{"compound": "Ir2O2F3", "system": "(001) film, about 11 Å thick (on the ordered crystal's own axes), with Cl for the outermost F", "method": "DFT-HSE06", "remark": "doubtful", "calculated band gap [eV]": 0.8}
{"compound": "monoclinic Y2BiCu3O6 (yttrium bismuth copper oxide)", "space_group": "C2/m", "method": "DFT-HSE06", "calculated band gap [eV]": 3.7}
{"compound": "trigonal ordered Cd0.5Hg0.5S", "space_group": "P3m1", "system": "(11-20)-oriented surface, 10.4 Å thin film", "method": "HSE12s", "calculated band gap [eV]": 2.1}
{"compound": "Ba3ScO", "space_group": "Pm-3m", "method": "DFT-HSE06", "calculated band gap [eV]": 0.0}
{"compound": "hexagonal intermetallic Sc3NiAl5", "space_group": "P-62m", "system": "(10-10)-oriented surface, 17.3 Å thin film", "method": "DFT-r2SCAN", "calculated band gap [eV]": 0.0}
{"compound": "trigonal TiTaC (titanium tantalum carbide)", "space_group": "P3m1", "system": "(11-20)-oriented surface, 6.1 Å thin film", "method": "optB88-vdW", "calculated band gap [eV]": 0.0}
{"compound": "Nb2In5", "system": "(100) film, about 10 Å thick, with Zn for the outermost In", "method": "DFT-PBEsol", "calculated band gap [eV]": 0.0}
{"compound": "tetragonal CaRuBN", "space_group": "P4/nmm", "method": "v2-sregTM", "calculated band gap [eV]": 0.0}
{"compound": "tetragonal intermetallic La2YNi", "space_group": "P4mm", "method": "DFT-HSE06", "calculated band gap [eV]": 0.0}
{"compound": "rhombohedral Cd2In2O5 (cadmium indium oxide)", "space_group": "R3m", "system": "(11-20)-oriented surface, 3.5 Å thin film", "method": "HSEsol+SOC", "calculated band gap [eV]": 2.2}
{"compound": "orthorhombic VCoSi (vanadium cobalt silicide)", "space_group": "Pnma", "system": "(001)-oriented surface, 6.8 Å thin film", "method": "BLYP", "calculated band gap [eV]": 0.0}
{"compound": "MoRh6Ga", "space_group": "P4/mmm", "method": "DFT-r2SCAN", "calculated band gap [eV]": 0.0}
{"compound": "orthorhombic Ca3CrN3 (calcium chromium nitride)", "space_group": "Cmcm", "system": "(001)-oriented surface, 5.0 Å thin film", "method": "DFT-HSE06", "calculated band gap [eV]": 1.3}
{"compound": "hexagonal CaNiSi2 (calcium nickel silicide)", "space_group": "P63/mmc", "system": "(11-20)-oriented surface, 7.7 Å thin film", "method": "HISS", "calculated band gap [eV]": 0.0}
{"compound": "α-UO3", "space_group": "P-3m1", "system": "(10-10) surface, 19.5 Å film", "method": "HISS+SOC", "calculated band gap [eV]": 3.3, "observed": "UO3 (P-3m1): band gap = 2.26 eV (film, UV-vis spectroscopy)"}
{"compound": "orthorhombic intermetallic Fe5Co6Al", "space_group": "Immm", "system": "(001)-oriented surface, 11.9 Å thin film", "method": "DFT-PBEsol", "calculated band gap [eV]": 0.0}
{"compound": "rhombohedral Sc2In2S (scandium indium sulfide)", "space_group": "R-3m", "system": "(11-20)-oriented surface, 8.7 Å thin film", "method": "EV93", "calculated band gap [eV]": 0.0}
{"compound": "tetragonal Ag2CdSiS4", "space_group": "I-42m", "method": "DFT-PBEsol", "calculated band gap [eV]": 0.9, "observed": "Ag2CdSiS4 (Pmn21): band gap = 2.56 eV (powder, diffuse reflectance)"}
{"compound": "orthorhombic SiTe", "space_group": "Cmc21", "system": "2D sheet, number of layers: 3", "method": "DFT (LDA)", "calculated band gap [eV]": 0.3, "observed": "bulk SiTe (amorphous): optical gap = 1.24 eV (mobility edge to mobility edge transition, pump-probe reflectivity)"}
{"compound": "La2ZnPtO6", "space_group": "R-3", "system": "(11-20) surface, 8.5 Å film", "method": "DFT-HSE06", "calculated band gap [eV]": 2.2}
{"compound": "orthorhombic intermetallic RuNi5", "space_group": "Pmmn", "system": "(010)-oriented surface, 11.2 Å thin film", "method": "HISS", "calculated band gap [eV]": 0.0}
{"compound": "Zn4Si3GeO12", "space_group": "P-1", "method": "DFT-r2SCAN", "calculated band gap [eV]": 4.0}
{"compound": "hexagonal intermetallic Ti3Co2Cu3", "space_group": "P-62m", "method": "WC", "calculated band gap [eV]": 0.0}
{"compound": "hexagonal ordered GaTe0.5Se0.5", "space_group": "P63mc", "system": "2D sheet, number of layers: 2", "method": "DFT (LDA)", "calculated band gap [eV]": 0.8, "observed": "GaTe0.5Se0.5 (alloy, monoclinic, C2/m): band gap = 1.8 eV (nanostructure, photoluminescence)"}